Simulation summary

## half-Heusler ZrPdSn
PBE0 results
calculated band gap: 1.29 eV

## HfSn2GeO8 in P2/m
rSCAN results
calculated band gap: 2.19 eV

## ScInAl2O6 in R3
GW (G₀W₀@PBE) results
calculated band gap: 5.45 eV

## InAgTe2 in P-42_1m
GGA-PBE results
calculated band gap: 0.00 eV
expt.: InAgTe2 (chalcopyrite, I-42d): band gap 0.95 eV

## Sc2Pt in Pnma
GGA-PBEsol results
calculated band gap: 0.00 eV

## Ge2Sb2SeTe4 in Cm
GGA-PBE results
calculated band gap: 0.24 eV
expt.: Ge2Sb2SeTe4 (alloy, R-3m): band gap 0.59 eV (film, FTIR reflectance and ellipsometry)

## Li5Sn2 in R-3m, (0001) surface, 6.6 Å film
PBE+SOC results
calculated band gap: 0.00 eV

## GeSiO4 in P21/c, (001) surface, 7.0 Å film
PBE+D3(BJ) results
calculated band gap: 2.88 eV

## zincblende boron phosphide, (110) face, 6.4 Å film
vdW-DF-C09 results
calculated band gap: 0.64 eV
expt.: bulk BP (zinc blende, F-43m): band gap 2.0 eV

## WZ aluminum arsenide, (10-10) face, 3.4 Å film
RPBE results
calculated band gap: 2.53 eV
expt.: bulk AlAs (F-43m): band gap 2.16 eV

## ordered Ge0.4Si0.6 in C2/m
GGA-PBEsol results
calculated band gap: 0.36 eV

## rock-salt SrTe in Fm-3m, (110) surface, 9.4 Å film
HSEsol results
calculated band gap: 2.40 eV
expt.: bulk SrTe (Fm-3m): smallest direct gap 3.6 eV (optical spectroscopy)

## VCrBr5Cl, isolated sheet
HSE results
calculated band gap: 2.61 eV

## Ni8TiGeSi6 in R3
GGA-PBEsol results
calculated band gap: 0.00 eV

## CaLa in Pm-3m
GGA-PBEsol results
calculated band gap: 0.00 eV

## ZrO2, (100) film, about 8 Å thick, with Se for the outermost O
HSE06@PBE results
remark: doubtful: the cells may differ in a second way, such as a distortion that only some of them made, so their differences needn't come from the stated change
calculated band gap: 3.03 eV